DFT results

chalcopyrite ZnSnSb2 was studied in HSE12, where its calculated widest gap near the Fermi level equals 0.903 eV and its calculated gap between filled and empty levels equals 0.903 eV. Experimentally, it has a band gap of 0.4 eV (chalcopyrite).

A Hg dopant on an Ag site in AgCrP2S6 [No. 13] (site fraction 1/4) was studied in r²SCAN (remark: not the ground state), where its calculated widest gap near the Fermi level equals 1.126 eV and its calculated gap between filled and empty levels equals 0.000 eV. In the lab, undoped AgCrP2S6 (P2/c) shows an optical gap of 1.32 eV (300 K, absorption onset from transmission and reflection).

Within r²SCAN, a Ba dopant on a Rb site in ordered Cs0.75Rb0.25Br [No. 139] (site fraction 1/5) is found to have a calculated widest gap near the Fermi level of 4.713 eV and a calculated gap between filled and empty levels of 0.000 eV.

In substituting for Zn in ZnSbI [C2/c] (1 in 10) was studied in HSE06+D3(BJ), where its calculated widest gap near the Fermi level equals 0.576 eV and its calculated gap between filled and empty levels equals 0.000 eV.

A Pt dopant on a Ru site (site 1 of 3) in Ta2Ru3Si2 [No. 160] (site fraction 1/12) was studied in HSE, where its calculated widest gap near the Fermi level equals 0.796 eV and its calculated gap between filled and empty levels equals 0.000 eV.

Within HSE, a Br dopant on a Te site (site 4 of 4) in ordered ZnSe0.5Te0.5 [No. 156] (site fraction 1/12) is found to have a calculated widest gap near the Fermi level of 1.517 eV and a calculated gap between filled and empty levels of 0.000 eV. When undoped ZnSe0.5Te0.5 (alloy, F-43m) is measured, the band gap is 2.12 eV.

NaScPb2O6 [R3] was studied in DD-PBE0, where its calculated widest gap near the Fermi level equals 2.213 eV and its calculated gap between filled and empty levels equals 2.213 eV.

Within LC-ωPBE, a Sb dopant on a Te site (next to 3 Na, 1 Sr and 2 Th) in Na2SrThTe4 [No. 10] (site fraction 1/16) (remark: doubtful) is found to have a calculated widest gap near the Fermi level of 5.384 eV.

Within DSH, Sc substituting for Cu in CuC2N3 [Cmcm] (1 in 6) is found to have a calculated widest gap near the Fermi level of 2.741 eV.

Within HISS, BeCN2 [I-42d] is found to have a calculated widest gap near the Fermi level of 6.471 eV and a calculated gap between filled and empty levels of 6.471 eV.

A neutral missing Ga atom (site 2 of 8) in ordered GaTe0.125Se0.75S0.125 [No. 156] (calculated in a cell of 48 atoms) was studied in r2SCAN+D3(BJ), where its calculated widest gap near the Fermi level equals 0.976 eV and its calculated gap between filled and empty levels equals 0.000 eV.

Within HSE, Ba2CN2BrI [No. 8] is found to have a calculated widest gap near the Fermi level of 5.100 eV and a calculated gap between filled and empty levels of 5.100 eV.

Within HISS, a neutral Cd antisite on the Mg site (site 1 of 3) in Mg3CdZn3O7 [No. 8] (calculated in a cell of 28 atoms) is found to have a calculated widest gap near the Fermi level of 3.514 eV and a calculated gap between filled and empty levels of 3.514 eV.

Cl substituting for O (2-fold site) in SrV3O7 [Pmmn] (7.14% Cl) was studied in LDA+U, where its calculated widest gap near the Fermi level equals 1.606 eV and its calculated gap between filled and empty levels equals 1.606 eV.

Within mBEEF, a Bi dopant on a Se site in rock-salt MgSe (site fraction 1/27) is found to have a calculated widest gap near the Fermi level of 1.304 eV and a calculated gap between filled and empty levels of 0.000 eV. When undoped MgSe (zinc blende, F-43m) is measured, the band gap is 4.05 eV (300 K).

Within r2SCAN+rVV10, a Sb dopant on a Te site (site 3 of 5) in ordered WSe0.75Te1.25 [No. 156] (site fraction 1/15) (remark: doubtful) is found to have a calculated widest gap near the Fermi level of 0.500 eV.

La2H2Cl3I [No. 156] was studied in MN12-SX, where its calculated widest gap near the Fermi level equals 4.441 eV and its calculated gap between filled and empty levels equals 4.441 eV.

Within HSE, a neutral O interstitial in Pb6Cd2SeTe7 [Pm] (32-atom cell) is found to have a calculated widest gap near the Fermi level of 0.932 eV and a calculated gap between filled and empty levels of 0.932 eV.

A neutral missing vanadium atom in NbVO5 [No. 129] (calculated in a cell of 28 atoms) was studied in N12-SX, where its calculated widest gap near the Fermi level equals 0.849 eV, its calculated gap between filled and empty levels equals 0.849 eV, its net spin moment of the cell equals 5 μB and its largest spin moment on one atom equals 0.985 μB.

A 2D sheet of Ta2WMo2S10 was studied in HISS, where its calculated widest gap near the Fermi level equals 1.297 eV and its calculated gap between filled and empty levels equals 0.000 eV.

Within HSE, a Ga dopant on a Ge site in TiGeSi2O8 [No. 6] (site fraction 1/4) is found to have a calculated widest gap near the Fermi level of 2.918 eV and a calculated gap between filled and empty levels of 0.000 eV.

Within TASK, O substituting for H in Cs2LiMnH6 [P-3m1] (8.33% O) is found to have a calculated widest gap near the Fermi level of 2.024 eV and a calculated gap between filled and empty levels of 0.344 eV.

An Ag dopant on a Pb site in a sheet of PbI2 (site fraction 1/12) was studied in HISS (remark: doubtful: differences from other cells or methods may come from unequal k-meshes, smearings or other settings), where its calculated widest gap near the Fermi level equals 2.894 eV and its calculated gap between filled and empty levels equals 0.423 eV.

Neutral He at an interstitial site in TlMnAlF6 [No. 149] (calculated in a cell of 27 atoms) was studied in HSE, where its calculated widest gap near the Fermi level equals 5.463 eV, its calculated gap between filled and empty levels equals 5.463 eV, its net spin moment of the cell equals 15 μB and its largest spin moment on one atom equals 4.475 μB.

A C dopant on an O site (4-fold site) in Zr3GeO8 [No. 121] (site fraction 1/16) was studied in HSE, where its calculated widest gap near the Fermi level equals 2.632 eV, its calculated gap between filled and empty levels equals 2.632 eV and its net spin moment of the cell equals 2 μB.

Within HSE, a Fe dopant on a Sn site in La2Sn2O7 pyrochlore (site fraction 1/8) is found to have a calculated widest gap near the Fermi level of 1.598 eV, a calculated gap between filled and empty levels of 1.598 eV, a net spin moment of the cell of 4 μB and a largest spin moment on one atom of 3.586 μB. In experiments on undoped La2Sn2O7 (cubic, Fd-3m), the optical gap is 3.93 eV (hydrothermal powder, 13 nm crystallites, from absorption edge, UV-vis diffuse reflectance).

Within DD-RSH-CAM, a neutral missing Mn atom (site 2 of 2) in MgMn2P2O8F2 [No. 2] (calculated in a cell of 30 atoms) (remark: doubtful) is found to have a calculated widest gap near the Fermi level of 2.241 eV.

BaCoP2O7 [P-1] was studied in B3PW91, where its calculated widest gap near the Fermi level equals 4.760 eV, its calculated gap between filled and empty levels equals 4.760 eV and its largest spin moment on one atom equals 2.726 μB.

A neutral missing S atom (site 2 of 6) in Hg5ZnS6 [No. 156] (calculated in a cell of 36 atoms) was studied in BEEF-vdW, where its calculated widest gap near the Fermi level equals 0.327 eV and its calculated gap between filled and empty levels equals 0.327 eV.

A N dopant on an O site (next to 2 Pb) in K2PbO3 [No. 36] (site fraction 1/18) was studied in r2SCAN+rVV10, where its calculated widest gap near the Fermi level equals 1.397 eV and its calculated gap between filled and empty levels equals 1.397 eV.

Within HISS, Cd3S2Te [No. 8] is found to have a calculated widest gap near the Fermi level of 1.881 eV and a calculated gap between filled and empty levels of 1.881 eV.

ordered Cd0.5Hg0.5S0.25Se0.75 [No. 6] was studied in HSE, where its calculated widest gap near the Fermi level equals 0.663 eV and its calculated gap between filled and empty levels equals 0.663 eV.